GGA-PBEsol run on GaAlAsSb (P3m1), (11-20) face, 4.2 Å thick film finished: calculated VBM–CBM gap = 1.59 eV
PW91 run on Y2In (P63/mmc), (11-20) surface, 10.6 Å film finished: D(E) averaged from about 0.2 eV below to about 0.2 eV above E_F = 1.155 states/eV per atom
GGA-PBEsol run on GeSiCSn (P3m1), -3% biaxial strain in the (0001) plane, indexed on the ordered cell finished: cell parameter a = 3.594 Å, cell length c = 6.252 Å
r2SCAN+D3(BJ) run on BiSbSe2Te (R3m), free-standing 2D crystal, 2L finished: calculated E_g (direct) = 0.932 eV [experimental value: bulk BiSbSe2Te (alloy, R-3m): band gap 0.16 eV (300 K, onset of infrared transmittance)]
GGA-PBEsol run on CdIn2Se4 (P-42m) finished: average volume per atom = 28.3 Å³ per atom
PET-MAD-S 1.6 (machine-learned potential) run on TaW2N3 (P-6m2), neutral nitrogen vacancy (next to 3 Ta and 3 W), 24 atoms per supercell, pure elements as reference finished: energy of formation = 1.37 eV
GGA-PBE run on CaMnSi (P4/nmm), (1 0 0) face, 9.7 Å thick film finished: D(E) averaged from about 0.2 eV below to about 0.2 eV above E_F = 0.730 states/eV per atom, spin polarization near E_F = -17.44 %, maximum atom-resolved spin moment = 2.899 μ_B
RPBE+D3 run on BiSbSeTe2 (R3m), free-standing 2D crystal, 2L (remark: doubtful) finished: ionization potential (IP) = 5.56 eV
GGA-PBE run on heazlewoodite (Ni3S2) finished: average volume per atom = 13.5 Å³ per atom [experimental value: volume 13.60 Å³/atom (diffraction)]
GGA-PBEsol run on costibite CoSbS (Pmn2_1) finished: cell parameter a = 3.580 Å, b lattice parameter = 4.788 Å, cell length c = 5.755 Å [experimental value: a = 3.608, b = 4.873, c = 5.852 Å (diffraction, on the paper's own axes)]
r²SCAN run on clausthalite (PbSe), arsenic-on-selenium substitution, 1 in every 16 substituted (remark: doubtful) finished: energy of substitution = 1.53 eV
GGA-PBEsol run on KRb5F6 (C2/m) finished: average volume per atom = 21.5 Å³ per atom
LDA run on KRb2Bi (F-43m) finished: electron effective mass = 0.07 m₀
GGA-PBEsol run on rhombohedral Bi (R-3m) finished: cell parameter a = 4.525 Å, cell length c = 11.64 Å, ρ_calc = 10.08 g/cm³, mean nearest-neighbour (NN) spacing = 3.081 Å, minimum interatomic distance = 3.081 Å [experimental value: a = 4.537, c = 11.838 Å (trigonal, hexagonal axes), density 9.8 g/cm³ (A7, 293 K)]
GGA-PBEsol run on LiBeAs (P4/nmm) finished: cell parameter a = 3.728 Å, cell length c = 6.179 Å, ρ_calc = 3.514 g/cm³, mean nearest-neighbour (NN) spacing = 2.432 Å, minimum interatomic distance = 2.324 Å [experimental value: a = 3.749, c = 6.219 Å (diffraction), density 3.41 g/cm³ (ZrSiS type, single crystal)]
GGA-PBEsol run on BaMn2P2, thin (101)-oriented layer, thickness ≈ 11 Å finished: cell parameter a = 3.751 Å, b lattice parameter = 13.15 Å, mean nearest-neighbour (NN) spacing = 2.421 Å, thickness d from the bottommost to the topmost atom = 9.638 Å